L12 TaCo3, +2% [001] uniaxial strain
functional: GGA-PBEsol
resistivity times mean free path, ρλ (in the basal plane): 9.418 10⁻¹⁶ Ω m²
resistivity times mean free path, ρλ (along c): 9.267 10⁻¹⁶ Ω m²
energy relative to the unstrained cell: 4.042 meV/atom
uniaxial stress, positive in tension: 5.568 GPa

WMoB in P3m1, fixed WMoC cell
functional: r²SCAN
phonon-limited resistivity at 300 K: 10.7 μΩ cm

NbTaC2 in P4/nmm
functional: PET-OMAD-S (machine-learned potential)
elastic constant C44: 106.5 GPa
Poisson's ratio (Hill average): 0.283
longitudinal speed of sound in a polycrystal: 6.576 km/s
transverse speed of sound in a polycrystal: 3.619 km/s
elastic Debye temperature: 540.2 K

lanthanum aluminum germanide (LaAlGe) in I4_1md, 0.5 GPa
functional: GGA-PBEsol
calculated band gap: 0.00 eV
experimental value: LaAlGe (body-centred tetragonal, LaPtSi type, I41md) at ambient pressure: band gap 0 eV (metallic, no gap)

B1 tantalum carbide, biaxially strained by -0.8% in the (001) plane
functional: GGA-PBEsol
remark: without LO-TO splitting
highest zone-center phonon: 591 cm⁻¹

zinc selenide (ZnSe)
functional: GGA-PBEsol
bulk modulus: 65 GPa
experimental value: bulk modulus 62.4 GPa (zincblende)

WSiC2 in P6_3mc
functional: GGA-PBEsol
bulk modulus: 235 GPa

Cu4Br3Cl in P-43m
functional: PET-OMAD-S (machine-learned potential)
shear modulus (Hill average): 11.05 GPa
Young's modulus (Hill average): 31.12 GPa
highest zone-centre vibration of the computed cell: 226.1 cm⁻¹
energy of mixing from CuBr and CuCl in the F-43m structure: 2.662 meV/atom
Poisson's ratio (Hill average): 0.408
longitudinal speed of sound in a polycrystal: 3.676 km/s